Simulation summary

According to r2SCAN, LaCoNiGa5 in Imm2 has a ΔE_f of -0.50 eV atom⁻¹.
As measured, unstrained PbTiO3 (P4mm) has a volume of 12.62 Å³/atom (298 K, diffraction). According to r2SCAN, tetragonal PbTiO₃ in P4mm (under biaxial strain of +1.5% in the (110) plane) has an average volume per atom of 13.3 Å3/atom.
At the PBEsol+D3 level, GeF4 in I-43m (remark: without LO-TO splitting) shows a maximum zone-center phonon frequency (no LO-TO splitting) of 764 cm⁻¹.
According to r2SCAN, rhombohedral BaPdO₃ in R3̄ (at the lattice parameters of CaPdO₃) has an average nearest-neighbor distance ⟨d_NN⟩ of 2.060 angstrom and a Ba-site bond length averaged over the 6 nearest neighbours of 2.488 angstrom.
At the HSE06 level, rhombohedral CaNi₄S₆O₂ in R3̄m (remark: doubtful) shows an average volume per atom of 18.8 Å3/atom.
At the HSE06 level, rhombohedral In₃B₂AsSb₄ in R3m shows a ΔE_f of 0.23 eV atom⁻¹.
According to HSE06, rhombohedral CsKCl₂ in R3̄m (at the lattice parameters of CsAgCl₂) has a calculated band gap E_g of 4.18 eV.
At the HSE12 level, tetragonal CuMnAs in P4/nmm (under biaxial strain of -2% in the (001) plane) (remark: not the ground state; doubtful: it relaxed to a cell whose proportions differ from the given one's by over 8%) shows a calculated band gap E_g of 0.00 eV.
According to PET-MAD-S 1.6 (machine-learned potential), monoclinic Cd₃Zn₂STe₄ in Cm (under biaxial strain of -2.4% in the (010) plane) has a minimum optical phonon frequency ω_min at the Γ point (imaginary modes negative) of 30.89 cm⁻¹.
At the BEEF-vdW level, tetragonal ZrNbGe₂Sb₂ in P4mm shows an average volume per atom of 20.5 Å3/atom.
At the LDA level, trigonal LiSrCuF₆ in P312 shows a m_e* of 3.56 m_0.
At the optB88-vdW level, LaHgHfAs3 in P21/m shows a N(E) within ~0.4 eV of E_F of 0.258 states/eV per atom.
According to QSGW, monoclinic Li₃SiF₇ in Cm has a calculated band gap E_g of 14.04 eV.
According to r2SCAN, trigonal BaFeAsO₆ in P312 (at the lattice parameters of BaRuAsO₆) has a calculated band gap E_g of 1.27 eV.
At the LDA level, monoclinic Cd₂HgZnSe₄ in Cm (under biaxial strain of +1.6% in the (001) plane) shows a calculated band gap E_g of 0.00 eV.
At the HSE06 level, monoclinic HfSn₂PtS₈ in C2/m shows a ΔE_f of -0.72 eV atom⁻¹.